Pt_Ru in barium lanthanum ruthenium germanide (BaLaRu₂Ge₂) (space group P4mm, #99) (substitution level 1/8) was studied in r2SCAN+rVV10, where its electronic DOS in a window of about ±0.4 eV centered on the Fermi energy equals 0.612 states/eV per atom.

Within TM, La_Ba in barium gold gallium antimonide (Ba₂Au₄Ga₃Sb) (space group C222, #21) (substitution level 1/6) (remark: doubtful: it includes the strain energy of another functional's geometry) is found to have a substitution energy E_sub of -0.36 eV.

Within r2SCAN+SOC, Ta5W4Pd (space group P4/mmm) is found to have an electronic DOS in a window of about ±0.2 eV centered on the Fermi energy of 0.708 states/eV per atom.

Within PBEsol, neutral V_As (site 1 of 3) in GaAl₅P₃As₃ (space group Pmm2, #25) (24-atom simulation cell) is found to have a mean radial displacement of the defect's first coordination shell (positive outward) of -0.183 Å and a maximum atomic displacement in the host lattice of 0.772 Å.

CsPSSe₂(110) (space group Immm, #71) (slab thickness = 17.0 Å) was studied in SevenNet-0 (machine-learned potential), where its surface energy per unit area equals 0.03 J/m².

vanadium sulfide (V₅S₈) (space group C2/m, #12) was studied in HSE06 (remark: doubtful: the cells may be in different spin or electronic states, so their differences needn't come from the stated change), where its electronic DOS in a window of about ±0.4 eV centered on the Fermi energy equals 0.184 states/eV per atom.

La substituting for Sr in tetragonal SrTiO3 (space group I4/mcm) (1 in 8) was studied in r2SCAN (remark: doubtful), where its net magnetic moment of the simulation cell (spin only) equals 0.469 Bohr magnetons and its max. atomic spin moment ms equals 0.049 Bohr magnetons.

Within PBEsol, a (010) slab of yttrium copper telluride (Y₂CuTe) (space group Cmcm, #63) (slab thickness = 11.2 Å) is found to have an electronic DOS in a window of about ±0.2 eV centered on the Fermi energy of 0.753 states/eV per atom.

Within HSE03, Ti₂Sn₃S₆Se₄ (space group C2/m, #12) is found to have a calculated Eg of 0.00 eV.

Within PBEsol, a neutral Pd vacancy (site 2 of 2) in Pd3Cu3Sn2 (space group Pmm2) (32-atom cell, from the pure elements) is found to have an E_form of 1.14 eV.

When bulk WP2 (Cmc21) is measured, the band gap is 0 eV (a metal, no gap). A (100) slab of tungsten phosphide (WP₂) (space group Cmc2₁, #36) (slab thickness = 7.9 Å) was studied in rev-vdW-DF2, where its calculated Eg equals 0.00 eV.

Within r2SCAN, a (110) slab of magnesium cadmium nitride (Mg₂CdN₂) (space group I4/mmm, #139) (slab thickness = 6.6 Å) is found to have an electron affinity of 3.53 eV.